{"compound": "M-yttrium niobate", "system": "+0.75% axial strain in the [001] direction", "method": "vdW-DF", "remark": "doubtful: this method may have relaxed the cell to another structure than the given one", "atomic volume [Å³/atom]": 13.1, "expt.": "unstrained YNbO4 (C2/c): volume = 12.22 Å³/atom (diffraction)"}
{"compound": "AlAsNb6", "space_group": "Pm-3, #200", "method": "PET-MAD-S 1.6 (machine-learned potential)", "atomic volume [Å³/atom]": 17.3}
{"compound": "Sn2Ti2Zn2Zr", "space_group": "Fmmm, #69", "method": "DFT (LDA)", "atomic volume [Å³/atom]": 17.4}
{"compound": "alpha-quartz silica", "method": "PBE+D3(BJ)", "atomic volume [Å³/atom]": 12.3, "expt.": "volume = 12.58 Å³/atom (diffraction)"}
{"compound": "IrNiGeSi", "space_group": "Pm", "method": "SevenNet-0 (machine-learned potential)", "remark": "doubtful: it relaxed to a cell whose proportions differ from the given one's by over 8%", "atomic volume [Å³/atom]": 14.0}
{"compound": "21R-silicon carbide", "space_group": "R3m, #160", "method": "DFT (r2SCAN)", "atomic volume [Å³/atom]": 10.3, "expt.": "SiC (P3m1): volume = 10.33 Å³/atom (diffraction)"}
{"compound": "Cd2AsI", "space_group": "R-3m", "method": "MACE-MPA-0 (machine-learned potential)", "atomic volume [Å³/atom]": 28.0}
{"compound": "C2SiTa", "space_group": "P3m1, #156", "method": "MACE-MPA-0 (machine-learned potential)", "atomic volume [Å³/atom]": 11.8}